ordered Sr0.75Ca0.25F2 [Pm-3m] by evGW@r2SCAN => theoretical band-gap energy 11.6 eV
gallium aluminum telluride GaAlTe3 [Cc] by DFT-LDA => theoretical band-gap energy 0.7 eV
zirconium ruthenium cobalt carbide ZrRuCo2C [P4/mmm] by GGA-PBEsol => cell volume per atom 12 Å³ per atom
intermetallic LaLuScCu3 [I4/mmm] by GGA-PBEsol => electronic density of states near the Fermi level (within about 0.4 eV) 0.803 states/eV per atom
Ba2Pt2RhAuB4 [C222] by GGA-PBEsol => electronic density of states near the Fermi level (within about 0.2 eV) 0.332 states/eV per atom, G_Hill 47.69 GPa, VRH Young's modulus 121.5 GPa, ν (Hill average) 0.274, longitudinal sound speed in the polycrystalline material 3.990 km/s, transverse elastic wave velocity in the polycrystal 2.226 km/s
BiCaS2Cl [C2/m] by SevenNet-l3i5 (machine-learned potential) => lowest optical phonon frequency at Γ (imaginary shown as negative) 26.71 cm-1
Y5Sc3O4 [C2] by DFT-LDA (remark: doubtful: it includes the strain energy of another functional's geometry) => ΔE_f -2.2 eV atom⁻¹
zinc niobium fluoride ZnNbF6 [P312], pressurized to 5 GPa by r²SCAN (remark: without LO-TO splitting) => maximum zone-center phonon frequency (no LO-TO splitting) 635 cm-1
intermetallic PdNiSn4 [P4/mmm] by HSE => electronic density of states near the Fermi level (within about 0.4 eV) 0.315 states/eV per atom
Si3MoRu2 [P4/mmm] by r²SCAN => electronic density of states near the Fermi level (within about 0.4 eV) 0.469 states/eV per atom, max. Γ phonon freq. (computed cell) 433.2 cm-1
Co2IrAl3 [P4/mmm] by DFT-LDA => cell volume per atom 12 Å³ per atom
AgBS2 [C2/m], fixed AgBSe2 cell by PET-MAD-S 1.6 (machine-learned potential) (remark: without LO-TO splitting) => maximum zone-center phonon frequency (no LO-TO splitting) 735 cm-1
NaSnAlF6 [P1] by GGA-PBEsol => static dielectric constant κ 17
Sr2RuAlO6 [Fm-3m], +1% biaxial strain in the (001) plane by DFT-LDA (remark: not the ground state) => magnetization M 0.2 μ_B/atom
Cu3AsS4 [P-43m] by HSE => cell volume per atom 18 Å³ per atom [measured: Cu3AsS4 (Pmn21): volume = 18.46 Å³/atom (diffraction)]
Ga4AlN2As3 [R3m] by PET-OMAD-S (machine-learned potential) => G_Hill 38.32 GPa, VRH Young's modulus 100.8 GPa, C11 135.2 GPa, C12 70.52 GPa, C13 54.16 GPa, C33 197.4 GPa